Calculations on HfNa$_{2}$O$_{3}$ (C2/c, monoclinic) with DFT (r2SCAN) yield an ε$_{s}$ of 6.8. With hybrid DFT (HSE06), we obtain for Nb$_{3}$CuO$_{8}$ (C2/c, monoclinic) a cell volume per atom of 11.8 A^3/atom. In the lab, Nb3CuO8 (P21/c) shows a volume of 11.67 Å³/atom (diffraction). Calculations on GaLiSSe (I2$_{1}$2$_{1}$2$_{1}$, orthorhombic) (-2% (010) biaxial strain) with SevenNet-0 (machine-learned potential) yield an E(ε) − E(0) of 3.033 meV/atom and an avg. in-plane stress (+ = tension) of -1.116 GPa. With hybrid DFT (HSE06), we obtain for Ba$_{6}$Se$_{3}$Te$_{2}$S (C2/m, monoclinic) a cell volume per atom of 38.3 A^3/atom. With DFT (PBEsol), we obtain for Sc$_{4}$AsSbPBi (P2/m, monoclinic) a longitudinal sound velocity v$_{l}$ (polycrystalline) of 4.920 km s⁻¹, a transverse wave speed c$_{T}$ in a polycrystalline solid of 2.777 km s⁻¹ and a θ$_{D}$ from elastic constants of 327.2 K. With DFT (PBEsol), we obtain for In2Al3P2Sb3 (R3m) (at 0.5 GPa) a cell volume per atom of 27.3 A^3/atom. Calculations on BeLiP (R$\bar{3}$m, rhombohedral) with PBEsol on HSE06 bands + SOC (remark: doubtful) yield a directionally averaged electron mobility at 300 K of 392.9 cm2/V·s, an in-plane (basal) electron mobility at 300 K of 413.2 cm2/V·s, a c-axis electron mobility μ$_{n}$ (300 K) of 352.3 cm2/V·s, a one-third of the trace of the hole mobility tensor at 300 K of 175.5 cm2/V·s, a hole mobility in the ab plane at 300 K of 239.9 cm2/V·s and a hole mobility parallel to c at T = 300 K of 46.66 cm2/V·s. Calculations on Rh$_{3}$Ca$_{2}$P (R$\bar{3}$m, rhombohedral) with DFT (PBEsol) yield a B$_{0}$ of 138 GPa. Calculations on MnMo$_{2}$Fe (F$\bar{4}$3m, cubic) with DFT (r2SCAN) yield a D$_{calc}$ of 9.133 g/cm^3, a mean NN distance of 2.615 Å, an a-axis length of 6.038 Å and a mean bond length between the Fe site and its 8 nearest neighbours of 2.615 Å. With DFT (r2SCAN), we obtain for YPt2Ag3 (Imm2) a ρ(300 K) of 24.2 micro-ohm cm. With HISS, we obtain for AgTiF$_{6}$ (P$\bar{1}$, triclinic) a lowest optical phonon frequency at Γ (imaginary shown as negative) of 44.81 1/cm. With DFT (r2SCAN), we obtain for InZn$_{2}$Lu (Fm$\bar{3}$m, cubic) a D$_{calc}$ of 9.167 g/cm^3, a mean NN distance of 2.914 Å, an a-axis length of 6.729 Å and a mean bond length between the Zn site and its 8 nearest neighbours of 2.914 Å.